DFT results

* LaGe2TaO6 (P4/mmm): SevenNet-l3i5 (machine-learned potential) cell volume per atom 16 Å³/atom
* alpha-GaLiO2, -1% [0001] uniaxial strain: PET-OMat-S (machine-learned potential) cell volume per atom 9 Å³/atom; vs lab value: unstrained GaLiO2 (Pna21): volume 10.75 Å³/atom (diffraction)
* trigonal CdS6Zn5 (#156): PBE+D3 cell volume per atom 20 Å³/atom
* trigonal As8Ga5In3 (#156): DFT (PBE) cell volume per atom 26 Å³/atom
* tetragonal HfO4Sn (#88), P = 12 GPa: DFT (r2SCAN) cell volume per atom 11 Å³/atom
* hexagonal Ge3Pb (#187): PET-OMat-S (machine-learned potential) cell volume per atom 28 Å³/atom
* tetragonal Mg5Se4Te (#119): DFT (r2SCAN) cell volume per atom 28 Å³/atom
* tetragonal Br10K3OW2 (#139): DFT (PBEsol) cell volume per atom 30 Å³/atom
* monoclinic CoIr2RuSi8 (#10), +3% [010] uniaxial strain: DFT (PBE) cell volume per atom 15 Å³/atom
* monoclinic K2NbO6Sb (#6): SevenNet-l3i5 (machine-learned potential) cell volume per atom 13 Å³/atom
* orthorhombic Al3As3GaSb (#46): LAK cell volume per atom 25 Å³/atom
* monoclinic AlGa2GdO6 (#8): DFT (PBEsol) cell volume per atom 12 Å³/atom
* trigonal NbSSe (#164): vdW-DF-cx cell volume per atom 20 Å³/atom
* YNbO4 (Cmmm), at 12 GPa: MACE-MPA-0 (machine-learned potential) cell volume per atom 13 Å³/atom; vs lab value: YNbO4 (C2/c) at ambient pressure: volume 12.36 Å³/atom (diffraction)
* tetragonal Al2CoNb (#119): DFT (r2SCAN) cell volume per atom 14 Å³/atom
* tetragonal GaGeSbSe4 (#119): DFT (PBEsol) cell volume per atom 24 Å³/atom
* tetragonal FeO2SSr (#123): DFT-LDA cell volume per atom 13 Å³/atom
* rhombohedral AlO3Y (#155): DFT-LDA cell volume per atom 11 Å³/atom; vs lab value: AlO3Y (P63/mmc): volume 12.34 Å³/atom (diffraction)
* orthorhombic Nb3O8Ta (#47), +1% equibiaxial strain in (001): MACE-MPA-0 (machine-learned potential) cell volume per atom 12 Å³/atom
* cubic F2Sr: PBE+D4 cell volume per atom 17 Å³/atom; vs lab value: volume 15.54 Å³/atom (diffraction)
* NiFe (C2/m), +0.75% biaxial strain in the (001) plane: SevenNet-l3i5 (machine-learned potential) cell volume per atom 12 Å³/atom; vs lab value: unstrained NiFe (P4/mmm): volume 11.49 Å³/atom (diffraction)
* tetragonal Fe2Ni9Pt (#123), +1.5% equibiaxial strain in (100): EAM (force field) cell volume per atom 11 Å³/atom
* tetragonal O6RuSr2Zr (#87), +0.5% [100] uniaxial strain: MACE-MPA-0 (machine-learned potential) cell volume per atom 14 Å³/atom
* B19 IrW: DFT (PBE) cell volume per atom 15 Å³/atom; vs lab value: volume 14.78 Å³/atom (diffraction)